ordered K0.5Na0.5Cl (R-3m) by RPBE -> volume 30 Å^3/atom
ordered ScTe0.5Se0.5 (P3m1), -1.6% equibiaxial strain in (0001) by PBE+D3(BJ) -> calculated bandgap energy 0.0 eV
HfVSe4 (Cmmm) by PBEsol -> formation enthalpy -0.8 eV/atom
InAlP2 (P-4m2) by PBEsol+D3(BJ) -> calculated bandgap energy 1.5 eV [experiment: Al0.5In0.5P (alloy, F-43m): smallest direct gap = 2.61 eV (film, 6e+17 carriers per cm³, p-type cladding layer in laser structure, photoreflectance)]
TiSi2O6 (C2), +1% uniaxial deformation along [010] by rigid-ion Morse (force field) -> volume 14 Å^3/atom
wurtzite GaAs (P63mc), -3% equibiaxial strain in (0001) by Tersoff (force field) (remark: without LO-TO splitting) -> highest Γ-point phonon frequency 366 cm⁻¹ [experiment: GaAs (P63mc): highest zone-centre phonon = 267 cm⁻¹ (nanostructure, Raman scattering at room temperature)]
Pb2AlNbO6 (P4/mmm) by PET-OMat-S (machine-learned potential) (remark: without LO-TO splitting) -> highest Γ-point phonon frequency 684 cm⁻¹
TiNbVN3 (P3m1), -0.8% equibiaxial strain in (11-20) by PBE -> volume 10 Å^3/atom
LiSrGaP2 (I-4m2), fixed LiBaGaP2 cell by HSE06@PBE -> calculated direct gap Eg,dir 1.561 eV
La2Hg (P63/mmc), fixed La2In cell by PBEsol -> electronic density of states near the Fermi level (within about 0.2 eV) 1.474 states/eV per atom
RhPt (R-3m), +1.6% equibiaxial strain in (0001) by r2SCAN -> volume 15 Å^3/atom
BiGe2InTe5 (P3m1) by rev-vdW-DF2 -> formation enthalpy -0.2 eV/atom